{"compound": "Ca₄N₂S", "space_group": "Pnma", "system": "(010) slab, atoms: as cut", "method": "r2SCAN+rVV10", "ionization potential (semilocal DFT) [eV]": 4.02, "EA (semi-local DFT) [eV]": 1.61}
{"compound": "lithium niobium oxide (Li₇NbO₆)", "space_group": "P1", "system": "(12̄1) slab", "method": "r2SCAN+rVV10", "ionization potential (semilocal DFT) [eV]": 5.64, "EA (semi-local DFT) [eV]": 1.33}
{"compound": "calcium bismuth vanadium oxide (Ca₂BiVO₆)", "space_group": "Cmc2₁", "system": "(010) slab", "method": "r2SCAN+rVV10", "ionization potential (semilocal DFT) [eV]": 6.90, "EA (semi-local DFT) [eV]": 3.74}
{"compound": "MgMoN2", "space_group": "P63/mmc", "system": "(10-10) surface", "method": "r2SCAN", "remark": "about 0.4 eV more on a face of like energy", "ionization potential (semilocal DFT) [eV]": 3.03, "EA (semi-local DFT) [eV]": 2.18}
{"compound": "NbCu₃Te₂Se₂", "space_group": "Cmm2", "system": "(110) slab, atoms: as cut", "method": "r2SCAN+rVV10", "ionization potential (semilocal DFT) [eV]": 4.30, "EA (semi-local DFT) [eV]": 3.21}
{"compound": "perovskite SnCaO₃", "system": "(010) slab", "method": "r2SCAN", "remark": "from the mean of two faces 1.5 eV apart; about 1.3 eV more on a face of like energy", "ionization potential (semilocal DFT) [eV]": 5.96, "EA (semi-local DFT) [eV]": 2.71, "expt.": "SnCaO3 (Pnma): ionisation energy 8.305 eV (film, 12 nm, in situ UPS)"}
{"compound": "barium scandium oxide (Ba₃Sc₂O₆)", "space_group": "I4/mmm", "system": "(001) slab", "method": "r2SCAN", "ionization potential (semilocal DFT) [eV]": 4.02, "EA (semi-local DFT) [eV]": 1.61}
{"compound": "cadmium zinc oxide (Cd₂ZnO₃)", "space_group": "Imm2", "system": "(100) slab", "method": "r2SCAN+D3", "ionization potential (semilocal DFT) [eV]": 5.80, "EA (semi-local DFT) [eV]": 5.58}